At the GGA-PBE level, Al8Cu3Rh [No. 5] shows an average DOS within approximately ±0.4 eV of the Fermi level of 0.363 states/eV per atom. At the vdW-DF-cx level, Ga3In2Sb5 [No. 119] (under biaxial strain of +0.8% in the (001) plane) shows a calculated band gap E_g of 0.00 eV. As measured, unstrained Ga0.6In0.4Sb (alloy, F-43m) has a band gap of 0.4 eV (polycrystal, 300 K, electrical and optical). At the GGA-PBEsol level, Al3Ni3Zr2Hf [No. 38] (under biaxial strain of +0.75% in the (001) plane) shows a longest Al bond length in the first coordination shell of 3.001 Å and a lattice strain Δd/d_0 of the (001) planes of -0.651 %. At the GGA-PBE level, Pb2Zn2SeSTe2 [P3m1] shows a mean atomic volume of 34.1 Å3/atom. According to GGA-PBE, Pb2ZrTiO6 [Amm2] (+2.25% biaxial strain in the (001) plane) (remark: doubtful) has an average electron effective mass of 0.30 m₀. At the GGA-PBE level, eitelite MgNa2C2O6 (at p = 7.5 GPa) shows a length of lattice vector a of 4.887 Å, a cell parameter along the c axis of 15.79 Å, a crystal density of 2.904 g/cm3, a mean nearest-neighbour (NN) spacing of 1.539 Å, a minimum first-shell coordination distance d_min of Na of 2.273 Å and a longest Na bond length in the first coordination shell of 2.273 Å. In the lab, MgNa2C2O6 (R-3) at ambient pressure shows a = 4.938, c = 16.388 Å (298 K, synchrotron powder XRD) and a density of 2.729 g/cm³ (288 K). According to GGA-PBEsol, ZnMgO2 [No. 166] has a mean atomic volume of 9.5 Å3/atom. At the GGA-PBEsol level, BiNbLi2O6 [No. 148] shows a length of lattice vector a of 5.210 Å, a cell parameter along the c axis of 14.31 Å, a crystal density of 6.095 g/cm3, a mean nearest-neighbour (NN) spacing of 1.972 Å, a minimum first-shell coordination distance d_min of Li of 1.955 Å and a longest Li bond length in the first coordination shell of 1.955 Å. According to GGA-PBEsol, an isolated sheet of PtZrS4 (+2% in-plane uniaxial strain perpendicular to the shortest lattice vector, other dimensions fixed) (remark: without LO-TO splitting) has an ω_max(Γ) of 327 cm-1. According to GGA-PBE, an isolated sheet of WS2 (uniaxially strained in-plane by -1.5%, normal to a shortest lattice vector) has a length of lattice vector a of 3.208 Å, a unit cell dimension b of 5.638 Å, a mean nearest-neighbour (NN) spacing of 2.427 Å, a thickness between the outermost atoms of 3.500 Å, a minimum first-shell coordination distance d_min of W of 2.405 Å and a longest W bond length in the first coordination shell of 2.759 Å. According to GLLB-SC, GeSiO4 [No. 5] (under biaxial strain of +2.4% in the (001) plane) has a calculated minimum direct band gap of 7.638 eV. According to GLLB-SC, GaInP2 [No. 31] (ε_[100] = +2%, uniaxial) has a calculated band gap E_g of 1.96 eV. When GaInP2 (phase not stated) is measured, the band gap is 1.83 eV (p-type). According to RPBE, an isolated sheet of SnTiS4 has an E_vac − E_VBM of 6.37 eV. According to r2SCAN meta-GGA, Mg2Cd3ZnTe6 [C222] (-0.5% uniaxial strain along [100]) has a mean atomic volume of 33.5 Å3/atom. At the r2SCAN meta-GGA level, cubic HfSrO3 shows a total-energy difference E − E_I4/mcm of 26.20 meV/atom. According to DFT-LDA, CaPbZrTiO6 [Aem2] (remark: doubtful) has an average electron effective mass of 0.75 m₀. According to GGA-PBEsol, Al2NP [No. 160] (+1% uniaxial deformation along [1-100], cell otherwise fixed) has a strain-induced change in total energy of 0.634 meV/atom and a tension-positive uniaxial stress of 1.496 GPa. At the GGA-PBE level, WMo [R-3m] shows an enthalpy of formation of 0.39 eV per atom. At the GGA-PBE level, TiSi2O6 [No. 21] (at p = 4 GPa) shows a mean atomic volume of 15.6 Å3/atom. At the GGA-PBEsol level, Sn4Ge9Si3 [No. 156] shows an average DOS within approximately ±0.4 eV of the Fermi level of 0.129 states/eV per atom. According to SevenNet-l3i5+D3(BJ) (machine-learned potential), HgZnMgTe3 [No. 44] has a mean atomic volume of 32.1 Å3/atom. According to DFT-LDA, CuC6 [P6/mmm] has an average DOS within approximately ±0.2 eV of the Fermi level of 0.260 states/eV per atom. At the PET-MAD-S 1.6 (machine-learned potential) level, ZrO2 [Pca21] (-2% biaxial strain in the (001) plane) shows a strain-induced change in total energy of 13.06 meV/atom and an average in-plane stress (tensile positive) of -9.527 GPa. At the GGA-PBE level, an isolated sheet of MoZrSe4 (remark: doubtful) shows an average DOS within approximately ±0.2 eV of the Fermi level of 0.653 states/eV per atom. At the PET-OMAD-S (machine-learned potential) level, Al4ZrBaGe4 [No. 10] shows a mean atomic volume of 21.2 Å3/atom. According to GGA-PBEsol, Ti2SiGeN4O2 [No. 1] (under biaxial strain of -0.5% in the (001) plane) has a length of lattice vector a of 5.138 Å, a unit cell dimension b of 5.639 Å, a cell parameter along the c axis of 5.706 Å, a crystal density of 3.209 g/cm3, a mean nearest-neighbour (NN) spacing of 1.754 Å and a minimum first-shell coordination distance d_min of Si of 1.648 Å. At the LAK level, Al3In3N4P2 [No. 8] (remark: doubtful: it includes the strain energy of another functional's geometry) shows an enthalpy of formation of -0.51 eV per atom. At the GGA-PBE level, SnSb [No. 187] shows an average DOS within approximately ±0.2 eV of the Fermi level of 0.559 states/eV per atom. At the GGA-PBEsol level, CrTa5C3Si3 [No. 8] shows an average DOS within approximately ±0.4 eV of the Fermi level of 0.431 states/eV per atom. According to GGA-PBEsol, an isolated sheet of CdSiSeTe2 (uniaxially strained in-plane by +1%, normal to a shortest lattice vector) (remark: doubtful) has an average DOS within approximately ±0.2 eV of the Fermi level of 0.358 states/eV per atom. At the vdW-DF-cx level, an isolated sheet of PbFI shows an E_vac − E_CBM of 4.25 eV. According to GGA-PBE, a sheet of BiSbI6 (-1% uniaxial strain along a shortest lattice vector) has an average electron effective mass of 0.50 m₀.